DFT results

Q: What does r²SCAN+SOC give for the scandium telluride Sc₂Te (space group I4/mmm) (biaxially strained by -1.5% in the (001) plane)?
A: The atomic volume is 22.2 Å³ per atom.

Q: What does r2SCAN give for the Pt-Cu compound Pt₄Cu₃ (space group R3)?
A: The atomic volume is 13.8 Å³ per atom.

Q: What does PBEsol give for the copper zinc germanide CuZn₂Ge (space group P6₃/mmc)?
A: The atomic volume is 14.9 Å³ per atom.

Task: estimate the PET-OMAD-S (machine-learned potential) result for the mercury zinc selenide HgZn₃Se₄ (space group P4̄3m).
Answer: atomic volume 23.8 Å³ per atom

Q: What does r²SCANh give for the rubidium thallium niobium selenide RbTl₂NbSe₄ (space group I4̄2m) (pressure: 1 GPa)?
A: The atomic volume is 31.4 Å³ per atom.

Task: estimate the SOGGA result for Mg₂Ge₃S₃Se₂ (space group R3̄m).
Answer: atomic volume 19.4 Å³ per atom

Q: What does GFN1-xTB (tight binding) give for Ge₃Si₂C (space group P3m1) (biaxially strained by -1% in the (101̄0) plane)?
A: The atomic volume is 19.9 Å³ per atom.

Task: estimate the PBEsol result for MgCN₂ (space group P6₃/mmc).
Answer: atomic volume 10.8 Å³ per atom

Q: What does HISS+SOC give for NiGaLa₂B₂N₂ (space group P4̄m2)?
A: The atomic volume is 13.5 Å³ per atom.

Task: estimate the r2SCAN result for antiperovskite ZnNi₃C (biaxially strained by +0.8% in the (001) plane).
Answer: atomic volume 10.5 Å³ per atom

Task: estimate the r2SCAN result for the titanium vanadium molybdenum oxide TiV₂MoO₆ (space group R3) (biaxially strained by -2.4% in the (112̄0) plane) (remark: doubtful).
Answer: atomic volume 10.3 Å³ per atom

Q: What does r²SCAN+rVV10 give for the scandium nickel germanide Sc₂Ni₂Ge (space group Immm) (biaxially strained by +1% in the (010) plane)?
A: The atomic volume is 15.7 Å³ per atom.

Q: What does AM05 give for the silver bismuth selenide Ag₃BiSe₄ (space group C2/m)?
A: The atomic volume is 22.5 Å³ per atom.

Task: estimate the r2SCAN result for the Ir-Al compound IrAl₂ (space group Fm3̄m).
Answer: atomic volume 16.7 Å³ per atom

Task: estimate the WC result for MgHfPtZn (space group F-43m).
Answer: atomic volume 16.6 Å³ per atom

Task: estimate the OFR2 result for the Mg-Au-Pt-Al compound MgAuPtAl (space group F4̄3m).
Answer: atomic volume 15.4 Å³ per atom

Q: What does SCAN give for In₄NPAs₂ (space group P4̄m2)?
A: The atomic volume is 23.9 Å³ per atom.

Task: estimate the optB88-vdW result for Pb₂SeTe (space group R3̄m) (biaxially strained by -3% in the (0001) plane).
Answer: atomic volume 32.8 Å³ per atom

Task: estimate the r2SCAN result for the copper hafnium telluride Cu₄HfTe₄ (space group I4̄2m).
Answer: atomic volume 24.7 Å³ per atom

Task: estimate the r2SCAN result for In₂CuAgS₂Te₂ (space group C2).
Answer: atomic volume 27.2 Å³ per atom

Task: estimate the HSEsol result for the La-Ag-Al compound LaAg₂Al₂ (space group I4/mmm) (pressure: 6 GPa).
Answer: atomic volume 19.8 Å³ per atom

Task: estimate the PBEsol result for chalcopyrite GaAgS₂.
Answer: atomic volume 21.0 Å³ per atom
Experimentally, GaAgS2 (I-42d) has a volume of 21.15 Å³/atom (diffraction).

Q: What does PBEsol give for MgCd2ZnSe4 (space group R3m)?
A: The atomic volume is 26.1 Å³ per atom.

Task: estimate the PET-OMAD-S (machine-learned potential) result for the W-Mo compound W₃Mo₅ (space group P4̄m2).
Answer: atomic volume 15.5 Å³ per atom

Task: estimate the r2SCAN result for the titanium palladium arsenide TiPdAs (space group P6̄2m).
Answer: atomic volume 15.7 Å³ per atom

Task: estimate the PBEsol result for the beryllium zinc selenide BeZn₅Se₆ (space group P3m1).
Answer: atomic volume 21.5 Å³ per atom

Task: estimate the r²SCAN+rVV10 result for the scandium zirconium indium nitride Sc₂ZrInN (space group P4/mmm).
Answer: atomic volume 17.7 Å³ per atom

Task: estimate the PET-OMAD-S (machine-learned potential) result for the barium strontium silicide BaSrSi (space group F4̄3m).
Answer: atomic volume 38.2 Å³ per atom

Q: What does PBEsol give for the La-Co-Ga compound LaCoGa₅ (space group P4/mmm)?
A: The atomic volume is 18.0 Å³ per atom.

Q: What does r2SCAN give for the Ta-Pd compound TaPd₂ (space group Immm) (biaxially strained by -0.75% in the (100) plane)?
A: The atomic volume is 15.5 Å³ per atom.
Experiment gives unstrained TaPd2 (Immm) a volume of 15.36 Å³/atom (diffraction).

Task: estimate the PET-OMat-S (machine-learned potential) result for the Ta-Ag-Pt-Zn compound TaAgPtZn (space group I4̄m2).
Answer: atomic volume 16.3 Å³ per atom

Q: What does HSE06 give for MnSn (space group P6/mmm) (remark: doubtful)?
A: The atomic volume is 22.7 Å³ per atom.